Computed values

- Ta2W4CN5 (P3m1, no. 156), Ti replacing W (site 1 of 4), 25% Ti doping: DFT-HSE06 electronic density of states near the Fermi level (within about 0.4 eV) 0.231 states/eV per atom
- chalcopyrite MgSiAs2 (I-42d): HSEsol calculated widest DOS gap near the Fermi level EF 1.769 eV, calculated electronic gap between occupied and empty levels 1.769 eV; vs experiment: optical gap 1.83 eV (at an unstated temperature)
- Ni7Si (Fm-3m, no. 225), neutral vacant Si site, supercell of 32 atoms: DFT-PBEsol (remark: doubtful) cell spin magnetic moment 11.63 Bohr magnetons
- MgRh2Pt (P4/mmm, no. 123): rMS-RPBEl electronic density of states near the Fermi level (within about 0.4 eV) 0.798 states/eV per atom
- IrB2 (Pmmn): DFT-PBEsol electronic density of states near the Fermi level (within about 0.4 eV) 0.279 states/eV per atom
- Sc5NiAg4, (110) film, about 9 Å thick (on the ordered crystal's own axes): DFT-HSE06 calculated E_gap 0.0 eV
- UIrSi (Pnma, no. 62), neutral He at an interstitial site, supercell size: 24 atoms, reference: pure elements: MACE-MPA-0 (machine-learned potential) E_f 0.6 eV
- MgZn2Te3 (P2_1, no. 4): DFT-HSE06 calculated widest DOS gap near the Fermi level EF 2.467 eV, calculated electronic gap between occupied and empty levels 2.467 eV
- Zr4CN3 (P4/mmm), S substituting for C, 1 in 4: DFT-PBEsol electronic density of states near the Fermi level (within about 0.4 eV) 0.306 states/eV per atom
- MgHf2C (P63/mmc), Ag substituting for Mg, 1 in 8: DFT (LDA) electronic density of states near the Fermi level (within about 0.4 eV) 0.669 states/eV per atom
- Sn3PbO8 (Pm, no. 6): DFT-r2SCAN volume 12 A^3/atom
- (11-20) CdInPS surface (R3m, no. 160), 8.3 Å thick: DFT-PBEsol CBM depth below vacuum 4.1 eV
- NiZn6 (Cmcm, no. 63), Cd replacing Zn (next to 2 Ni and 7 Zn), 1 in every 24 substituted: r2SCAN+rVV10 electronic density of states near the Fermi level (within about 0.4 eV) 0.249 states/eV per atom
- (100) IrAsTe surface (Pmn2_1, no. 31), 13.8 Å thick: DFT-r2SCAN surface energy per unit area 1.4 J/m²
- wurtzite ZnSe (P63mc): vdW-DF2 enthalpy of formation -0.7 eV atom⁻¹; vs experiment: ZnSe (F-43m): formation enthalpy -163 kJ/mol (298 K)
- (110) ZrTi4Fe5 surface (P4/mmm, no. 123), 6.3 Å thick: DFT-PBEsol surface energy per unit area 2.6 J/m²